SevenNet-0 (machine-learned potential) gives Hg2 Se1 Te1 (P3m1, #156) (same cell size and shape as Cd2SeTe) a G_VRH of 4.59 GPa, a Young's modulus (Voigt–Reuss–Hill average) of 13.26 GPa, an elastic tensor component C11 of 46.88 GPa, an elastic tensor component C12 of 39.82 GPa, an elastic tensor component C13 of 35.27 GPa and an elastic tensor component C33 of 52.80 GPa.

mBJ predicts that lithium bismuthate (C2/m, #12) has an effective mass of electrons of 0.58 m_0.

revPBE predicts that a freestanding sheet of ZIS (in-plane ε_xx = ε_yy = -1.2%) (remark: doubtful) has an E_vac − E_F of 4.1 eV.

MS2 gives Mn2 O5 Sb2 (P-3m1, #164) a calculated E_g of 0.0 eV.

r2SCAN predicts that LuAgSn (P-62m) (on the lattice of ScAgSn) has a mean density of states in a window of roughly ±0.2 eV centred on E_F of 0.132 states/eV per atom.

PET-OMat-S (machine-learned potential) predicts that a freestanding sheet of Mo1 Re1 S2 Se2 (in-plane ε_xx = ε_yy = +0.5%) has an energy difference ΔE with respect to the unstrained lattice of 0.515 meV/atom and an average in-plane stress σ_2D (+ tensile, − compressive) of 0.538 N/m.

rev-vdW-DF2 predicts that B2 N1 Sb1 (C2/m, #12) (remark: doubtful: the cells may differ in a second way, such as a distortion that only some of them made, so their differences needn't come from the stated change) has a mean atomic volume of 13 Å³ per atom.

r2SCAN+D3(BJ) predicts that WMo3S8 (Pmm2) has a hole effective mass (harmonic mean over directions) of 0.709 m_0.

r2SCAN predicts that Cs4SrMn3F12 (R-3m) has a max. atomic spin moment m_s of 4.610 μ_B.

PBE+D3(BJ) gives Mo2 S1 Se2 Te1 (P3m1, #156) (-1.5% (0001) biaxial strain) a calculated minimum vertical band gap of 1.290 eV.

LDA predicts that vanadium(V) oxyfluoride (P21/c, #14) has a hole effective mass (harmonic mean over directions) of 6.189 m_0.

PBEsol predicts that Mo1 Si4 V1 (Cmmm, #65) (remark: without LO-TO splitting) has a highest-frequency Γ mode without LO–TO splitting of 427 cm⁻¹.

PBE gives Cu3 In2 Ni3 (R-3m, #166) a mean density of states in a window of roughly ±0.2 eV centred on E_F of 0.541 states/eV per atom.

Measurements on unstrained InAs (F-43m) find a volume of 27.79 Å³/atom (diffraction). r2SCAN+D4 gives zinc-blende InAs (F-43m) (+3% biaxial strain in the (110) plane) a mean atomic volume of 29 Å³ per atom.

LDA predicts that Ge1 O4 Si1 (Fmmm, #69) (at 12 GPa) (remark: doubtful) has a hole effective mass (harmonic mean over directions) of 1.898 m_0.

optB88-vdW predicts that Sb1 Se1 Th1 (P4/nmm, #129) has a mean density of states in a window of roughly ±0.2 eV centred on E_F of 0.462 states/eV per atom.

Experimentally, Ca2N (R-3m) has a volume of 24.02 Å³/atom (298 K, diffraction). PBE gives Ca2N (R-3m) a mean atomic volume of 24 Å³ per atom.

WC predicts that O4 Sc2 Zn1 (R3m, #160) (remark: doubtful: it includes the strain energy of another functional's geometry) has a formation energy of -2.9 eV atom⁻¹.

PBEsol gives Ag5 As1 (R32, #155) (+1.6% (0001) biaxial strain) an a-axis lattice constant of 5.113 angstrom, a unit-cell edge length c of 13.68 angstrom, a density of 9.876 g/cm^3, an average distance from each atom to its closest neighbor of 2.841 angstrom, a d_min(As–first shell) of 2.847 angstrom and a maximum first-shell bond length around arsenic of 2.952 angstrom.

PBEsol predicts that Pt1 Si1 Zr1 (Pnma, #62) (-3% (001) biaxial strain) has a calculated E_g of 0.0 eV.

PBE predicts that As4 Ba4 Mg1 Zn1 (I222, #23) (-2.25% biaxial strain parallel to (001), zero out-of-plane strain) has an energy difference ΔE with respect to the unstrained lattice of 9.719 meV/atom and a mean in-plane stress σ_∥ (positive = tensile) of -2.249 GPa.

PBEsol gives cubic trivanadium silicide (+1% biaxial strain parallel to (111), zero out-of-plane strain) a mean density of states in a window of roughly ±0.2 eV centred on E_F of 1.525 states/eV per atom, an energy difference ΔE with respect to the unstrained lattice of 3.556 meV/atom and a mean in-plane stress σ_∥ (positive = tensile) of 4.369 GPa.

In experiments on unstrained MnBi (P63/mmc), the volume is 24.50 Å³/atom (diffraction). SevenNet-l3i5 (machine-learned potential) gives manganese bismuth (P63/mmc, #194) (+1.2% (0001) biaxial strain) a mean atomic volume of 24 Å³ per atom.

MACE-MPA-0 (machine-learned potential) gives Al1 In6 P7 (I-4m2, #119) (+3% (001) biaxial strain) a mean atomic volume of 26 Å³ per atom.